Simulation summary

We ran DFT (PBEsol) on a neutral N vacancy (site 1 of 2) in β-Si3N4 (P63/m) (28-atom cell, N-rich) (remark: doubtful) and found that its formation energy is 5.84 eV.
We ran revTPSS on orthorhombic FeB₄ (Pnnm) (remark: doubtful) and found that its density of states within about 0.4 eV of the Fermi level is 0.284 states/eV per atom.
We ran r2SCAN+D3(BJ) on the (10-11) surface of KSbO3 (R-3) (13.6 Å film) and found that its ionization energy is 5.03 eV.
When the (001) surface of cubic Fe (Fm3̄m) (3.4-Å-thick slab) is calculated with vdW-DF-cx, the density of states within about 0.2 eV of the Fermi level is 0.844 states/eV per atom, the spin polarisation near the Fermi level is -38.76 % and the largest spin moment on one atom is 2.686 μB.
We ran DFT (PBEsol) on orthorhombic Ge₂N₂O (Cmc2₁) and found that its bulk modulus is 78 GPa.
Experimentally, bulk AgInS2 (I-42d) has a band gap of 1.87 eV (300 K). We ran PBEsol+D3(BJ) on the (110) surface of chalcopyrite AgInS2 (I-42d) (6.2 Å film) and found that its calculated band gap is 1.49 eV.
When rhombohedral GeSiCSn (R3m) is calculated with DFT (PBE), the density of states within about 0.2 eV of the Fermi level is 0.036 states/eV per atom.
When In3GaTeSe3 (P3m1) is calculated with PBE+D3(BJ), the lattice constant a is 4.039 Å and the lattice constant c is 33.53 Å.
We ran rev-vdW-DF2 on the (100) surface of orthorhombic ZrTiSi₂ (Pmn2₁) (3.7-Å-thick slab) and found that its density of states within about 0.2 eV of the Fermi level is 0.736 states/eV per atom.
We ran HSEsol on the Sn_Pb (q = 0) defect in monoclinic Pb₂SnTiO₆ (Pm) (periodic cell with 30 atoms) and found that its calculated widest gap near the Fermi level is 2.738 eV and its calculated gap between filled and empty levels is 2.738 eV.
We ran DFT (LDA) on a (112̄0)-oriented film of ZnSe (thickness ~8 Å, S replacing the outermost Se atoms) and found that its ionization energy is 6.31 eV.
When rhombohedral MnBi₂S₄ (R3̄m) is calculated with rev-vdW-DF2, the volume is 23.4 Å³ per atom.